DFT results

C16H28N2O2Zn (C2) / r2SCAN+rVV10 / calculated bandgap: 3.08 eV
WMo2S6, sheet, +3% biaxial strain in its plane / GW (G0W0@r2SCAN) / calculated bandgap: 1.95 eV
BaIn$_6$Pb$_2$ (P4/mmm, #123) / r2SCAN+SOC / calculated bandgap: 0.00 eV
SrHgGeSe$_4$ (Ama2, #40) / DD-RSH-CAM / calculated bandgap: 2.38 eV; vs measured: band gap = 2.42 eV (powder)
Ta$_2$CrZn (P4/mmm, #123) / PBEsol+DMFT / calculated bandgap: 0.00 eV
TlMgSbBr$_6$ (P312, #149), under 0.5 GPa pressure / WC / calculated bandgap: 2.62 eV
Bi$_3$InS$_6$ (R3m, #160), under 0.5 GPa pressure / HSE06+D3 / calculated bandgap: 1.51 eV
Ag$_2$CuSbTe$_4$ (I-42m, #121) / HSE03 / calculated bandgap: 0.00 eV
Hf$_2$TaZrS$_8$ (P3m1, #156) / hybrid DFT (HSE06) / calculated bandgap: 0.00 eV
ordered Hg$_{0.5}$Zn$_{0.5}$Se$_{0.5}$Te$_{0.5}$ (Pmm2, #25) / hybrid DFT (HSE06) / calculated bandgap: 0.68 eV
perovskite-type Mn$_4$C / DFT (r2SCAN) / calculated bandgap: 0.00 eV
SbGaSe2Te (R3m), at 2 GPa / DFT (LDA) / calculated bandgap: 0.00 eV
In3CdBi (P21/m) / DFT (r2SCAN) / calculated bandgap: 0.00 eV
Ca$_2$IrAlO$_6$ (C2/m, #12) / r2SCAN+rVV10 / calculated bandgap: 0.00 eV
InAsS4 (I-4) / HISS+SOC / calculated bandgap: 3.73 eV
Li8SnGeO8 (Amm2) / evGW@r2SCAN / calculated bandgap: 6.80 eV
scheelite-type CaMoO4 (I41/a), -2% biaxial strain in the (001) plane / DFT-PBEsol / calculated bandgap: 3.36 eV; vs measured: unstrained CaMoO4 (I41/a): band gap = 3.87 eV (powder, optical band gap)
KMnCl$_3$ (Pm-3m, #221), biaxial ε$_∥$ = -1%, (111) plane / HISS / calculated bandgap: 6.33 eV
Ba2SrI6 (P-62m), +0.8% uniaxial strain along [11-20] / hybrid DFT (HSE06) / calculated bandgap: 3.79 eV
La2CrRu3P4 (P-4m2) / LDA+SOC / calculated bandgap: 0.00 eV
ordered GeTe$_{0.5}$S$_{1.5}$ (C2, #5), +0.5% uniaxial strain parallel to [010] / HSEsol / calculated bandgap: 2.54 eV
C$_{10}$H$_6$B$_2$F$_4$N$_4$ (C2/m, #12) / HISS / calculated bandgap: 5.40 eV
CsCrTe2 (R3m), at 2 GPa / DFT (LDA) / calculated bandgap: 0.32 eV
TiWCSi (R3m, #160), biaxial ε$_∥$ = +2.4%, (0001) plane / N12-SX / calculated bandgap: 0.00 eV